Calculated properties

Within hybrid DFT (HSE06), Mg2YPd2 (I4/mmm) is found to have an average volume per atom of 20.3 Å³/atom. D022 VNi3 (I4/mmm) (+2.25% shear strain between [100] and [001]) was studied in WC, where its DOS near E_F (about ±0.2 eV) equals 0.671 states/eV per atom and its mean magnitude of the group velocity on the Fermi surface equals 2.709 10⁵ m/s. Within DFT (r2SCAN), SrCu2F6 (P-31m, No. 162) (constrained to the SrNi2F6 lattice) is found to have a mean nearest-neighbour (NN) spacing of 2.052 Å and a ⟨d_NN⟩ (Cu site, 6-fold coordination) of 2.003 Å. Y2LuAlO6 (R-3, No. 148) was studied in r²SCAN+D3(BJ)-ATM, where its average high-frequency dielectric constant equals 3.986, its long-wavelength index of refraction (isotropic average) equals 1.997 and its Δn (n_e − n_o) equals -0.133. Within hybrid DFT (HSE06), MgO2 (Pa-3, No. 205) ((001) in-plane biaxial strain of -4.5%) is found to have a computed energy band gap of 6.59 eV. When MgO2 (Pa-3) is measured, the optical gap is 4.41 eV (nanostructure, UV-Vis absorption). trirutile ZnTa2O6 (+3% [001] uniaxial strain) was studied in DFT (r2SCAN), where its length of lattice vector a equals 4.690 Å, its c-axis lattice parameter equals 9.465 Å, its mass per unit volume equals 8.349 g/cm^3, its mean nearest-neighbour (NN) spacing equals 1.991 Å, its shortest O–neighbor distance in the first coordination shell equals 1.972 Å and its distance from oxygen to the furthest atom in its first coordination sphere equals 2.165 Å. Within SCAN, RhPb2 (Fm-3m, No. 225) is found to have a DOS near E_F (about ±0.2 eV) of 0.469 states/eV per atom and a mean magnitude of the group velocity on the Fermi surface of 7.729 10⁵ m/s. HgS (R3m, No. 160) was studied in DFT-PBEsol, where its minimum optical phonon frequency ω_min at the Γ point (imaginary modes negative) equals 20.19 cm^-1, its direction-averaged lattice contribution to the thermal conductivity at room temperature equals 1.599 W m⁻¹ K⁻¹, its phonon thermal conductivity κ_ph in the plane normal to c at room temperature equals 1.614 W m⁻¹ K⁻¹ and its average κ_L at room temperature (isotopically pure) equals 1.603 W m⁻¹ K⁻¹.